In2ScLuN4 in P2/m
functional: mBEEF
me*: 0.22 m_0

Ga2YLaSi2 in P-3m1
functional: PET-OMat-S (machine-learned potential)
cell volume per atom: 21.4 Å3/atom

CuSiO3 in Pmma, -0.5% biaxial strain in the (001) plane
functional: rVV10
remark: not the ground state
calculated band gap: 0.46 eV
experiment: unstrained CuSiO3 (dehydrated dioptase, R-3): band gap = 3.52 eV (powder, 300 K, UV-VIS reflectance)

MgCd3Pd6Si2 in R3m
functional: PBEsol
remark: doubtful: the cell and its end members may not have kept one structure
mixing energy relative to Mg2Pd3Si and Cd2Pd3Si in the R-3m structure: -6.295 meV atom⁻¹

SrNiCuSi in R3m
functional: PBEsol
basal-plane resistivity scaling figure of merit (ρ0λ): 9.601 10⁻¹⁶ Ω m²
Poisson's ratio (Voigt–Reuss–Hill average): 0.295
aggregate compressional wave velocity VP: 4.889 km s⁻¹
aggregate shear-wave velocity VS: 2.637 km s⁻¹
elastic-constant Debye temperature TD: 331.3 K

FeTa5 in P4/mmm
functional: LDA
electronic DOS in a window of about ±0.2 eV centered on the Fermi energy: 0.827 states/eV per atom
spin polarisation near the Fermi level: 2.15 %
largest atomic spin magnetic moment: 0.419 μ_B

CuBO2 in I-42d
functional: MACE-MPA-0 (machine-learned potential)
cell volume per atom: 8.5 Å3/atom

Lu2GeMoO8 in I-4
functional: WC
remark: doubtful: it includes the strain energy of another functional's geometry
formation enthalpy: -2.68 eV per atom

PtCaAs2O8 in C2/m
functional: LDA
remark: doubtful: it includes the strain energy of another functional's geometry
formation enthalpy: -1.70 eV per atom

GaRhS in Pmn21
functional: HSE06
cell parameter a: 2.907 Å
b lattice parameter: 5.395 Å
c-axis length: 6.145 Å
density ρ: 7.052 g/cm3
average nearest-neighbor distance: 2.327 Å
shortest center-to-vertex distance in the S coordination polyhedron: 2.270 Å

La6As3P in Cm
functional: HSE06
cell volume per atom: 33.4 Å3/atom

BaSe2S in P-421m
functional: PBEsol
elastic stiffness c13: 22.95 GPa
elastic stiffness c33: 56.63 GPa
elastic stiffness c44: 25.53 GPa
Poisson's ratio (Voigt–Reuss–Hill average): 0.257
aggregate compressional wave velocity VP: 3.519 km s⁻¹
aggregate shear-wave velocity VS: 2.013 km s⁻¹

Sb2Se in P4/nmm
functional: LDA
electronic DOS in a window of about ±0.2 eV centered on the Fermi energy: 0.456 states/eV per atom

Zn3CdSe3Te in R3m
functional: HSE06
lowest optical phonon frequency at Γ (imaginary shown as negative): 54.04 cm-1

TiTa4C2N3 in P3m1
functional: PBEsol
cell volume per atom: 10.7 Å3/atom

VTi2Si3 in Amm2, at a pressure of 12 GPa
functional: PBEsol
cell volume per atom: 12.8 Å3/atom